DFT results

With PBE+D3(BJ), we obtain for Al2Se2Te (R-3m) a formation energy of -0.63 eV/atom. Calculations on MoWS₂Se₂ (R3m) (at 1 GPa) with PBE+D3(BJ) yield a change in volume of -1.865 %. Calculations on NiCo₂Ti₃Si₃ (Amm2) (-1.5% uniaxial strain along [100]) with PET-OMat-S (machine-learned potential) yield an energy relative to the unstrained cell of 1.287 meV/atom and a uniaxial stress, positive in tension of -2.083 GPa. With DFT-PBEsol, we obtain for half-Heusler BiCoHf a density of 13.01 g/cm³, a mean distance to the nearest neighbour of 2.645 Å, a lattice constant a of 6.109 Å and a mean distance from the Hf site to its 4 nearest neighbours of 2.645 Å. Calculations on BiZn₂ (I4₁/amd) with revPBE yield a calculated band gap of 0.00 eV. Calculations on NaH (Fm3̄m) with PBE0@PBE yield a calculated band gap of 5.55 eV. With vdW-DF, we obtain for Zr₂LaKO₆ (P4/mmm) (remark: doubtful: it includes the strain energy of another functional's geometry) a formation energy of -3.43 eV/atom. With DFT-PBEsol, we obtain for wurtzite BeTe (+1.5% uniaxial strain along [11-20]) (remark: without LO-TO splitting) a highest zone-center phonon frequency of 507 cm-1. Experiment gives BeTe (F-43m) a highest zone-centre phonon of 461 cm⁻¹ (film, Raman scattering). With SevenNet-0+D3(BJ) (machine-learned potential), we obtain for SnSiO4 (P-6m2) (remark: without LO-TO splitting) a highest zone-center phonon frequency of 1175 cm-1. With PET-OMat-S (machine-learned potential), we obtain for Al4SbAs3 (P3m1) a formation energy of -0.37 eV/atom. Calculations on Pt₃Ru₃GdAs₄ (P6̄m2) with PBE+U yield a largest spin moment on one atom of 6.890 μB. Calculations on Cd₂SSe (P4̄m2) (+1.2% shear strain between [100] and [001]) with MACE-MPA-0 (machine-learned potential) yield a lowest optical phonon at the zone centre (negative if imaginary) of 43.23 cm⁻¹. With DFT-PBEsol, we obtain for hcp Hf (P63/mmc) a density of 13.64 g/cm³, a lattice constant a of 3.166 Å and a lattice constant c of 5.005 Å. Measurements on Hf (P63/mmc) find a density of 13.31 g/cm³ (hcp) and a = 3.206, c = 5.087 Å (hexagonal). Calculations on PbSnSeTe (P4/mmm) (-3% uniaxial strain along [001]) with DFT (LDA) yield a volume of 28.1 Å³/atom. With PET-MAD-S 1.6 (machine-learned potential), we obtain for AlTi₂Hf₂N₃ (P3̄m1) (+1.5% biaxial strain in the (0001) plane) a volume of 12.7 Å³/atom. With MACE-MPA-0 (machine-learned potential), we obtain for Nb₂CAs MAX phase (P6₃/mmc) (+0.75% biaxial strain in the (0001) plane) a volume of 14.7 Å³/atom. With DFT-PBE, we obtain for zinc-blende GaP (F-43m) (+0.8% biaxial strain in the (001) plane) a mean electronic relative permittivity of 10.74 and a long-wavelength refractive index (mean over directions) of 3.277. In the lab, unstrained GaP (F-43m) shows an electronic permittivity of 9.04 (300 K). In the lab, unstrained GaP (sphalerite, F-43m) shows a refractive index of 3.37. With DFT-r2SCAN, we obtain for CdAg₂Au (Fm3̄m) a density of states within about 0.2 eV of the Fermi level of 0.268 states/eV per atom, a mean Fermi velocity of 14.03 10⁵ m/s, an elastic constant C11 of 98.92 GPa, an elastic constant C12 of 110.3 GPa and an elastic constant C44 of 55.22 GPa. With DFT-PBE, we obtain for Sn₃CdTe₄ (Pm3̄m) a shear modulus (Hill average) of 23.45 GPa, a Young's modulus (Hill average) of 59.24 GPa, an elastic constant C11 of 104.6 GPa, an elastic constant C12 of 10.22 GPa, an elastic constant C44 of 14.09 GPa and a highest zone-centre vibration of the computed cell of 123.7 cm⁻¹. Calculations on GaB₄As₅ (R3m) with rev-vdW-DF2 yield a density of 5.213 g/cm³, a mean distance to the nearest neighbour of 2.111 Å, a lattice constant a of 3.508 Å, a lattice constant c of 43.73 Å and a mean distance from the Ga site to its first shell of neighbours of 2.315 Å. With mBJ, we obtain for ZnMgO₂ (P3m1) (-1.5% biaxial strain in the (0001) plane) a calculated smallest direct gap of 3.386 eV. Experimentally, ZnMgO2 (alloy, P63mc) has a band gap of 4.5 eV (film). Calculations on PdTiSi₂ (Pmc2₁) with SevenNet-l3i5 (machine-learned potential) (remark: doubtful: it relaxed to a cell whose proportions differ from the given one's by over 8%) yield a bulk modulus of 108 GPa. With PET-OMat-S (machine-learned potential), we obtain for Sc2YN3 (Immm) (remark: without LO-TO splitting) a highest zone-center phonon frequency of 531 cm-1. Calculations on cubic BaTiO3 (Pm-3m) with PBE0 yield a calculated smallest direct gap of 4.014 eV. In the lab, it shows a band gap of 3.41 eV (thermal gap from high-temperature equilibrium conductivity (above 600 C), conductivity minimum vs PO2). Calculations on BiLi₂AsF₁₂ (P1̄) (+0.5% uniaxial strain along [001]) with DFT-PBE yield an energy relative to the unstrained cell of -0.102 meV/atom and a uniaxial stress, positive in tension of 0.115 GPa. With PET-OMat-S (machine-learned potential), we obtain for CaF2-type CoSi₂ (+2% biaxial strain in the (001) plane) an energy relative to the unstrained cell of 7.110 meV/atom and a mean in-plane stress, positive in tension of 4.057 GPa. Calculations on HfTaSi4 (F222) with DFT (LDA) yield a density of 8.868 g/cm³, a mean distance to the nearest neighbour of 2.560 Å, a lattice constant a of 4.875 Å, a lattice constant b of 8.369 Å, a lattice constant c of 8.661 Å and a mean distance from the Hf site to its 14 nearest neighbours of 2.874 Å. With DFT-PBEsol, we obtain for NaCl-type SrTe a volume of 36.0 Å³/atom. Calculations on Ni₅B (I4/mmm) (on the lattice of Pd5B) with DFT-PBE yield a net magnetic moment of 0.28 μB/atom. Calculations on Sn2S3Se (P3m1) (+2% biaxial strain in the (0001) plane) with PET-OMat-S+D3(BJ) (machine-learned potential) yield a volume of 23.9 Å³/atom. Calculations on SnPbHf2O6 (Amm2) (+2% biaxial strain in the (010) plane, other dimensions held) with HSE06@PBE yield a calculated band gap of 3.33 eV. Calculations on WReSe₄ (P6̄m2) with DFT-r2SCAN yield a calculated band gap of 0.00 eV.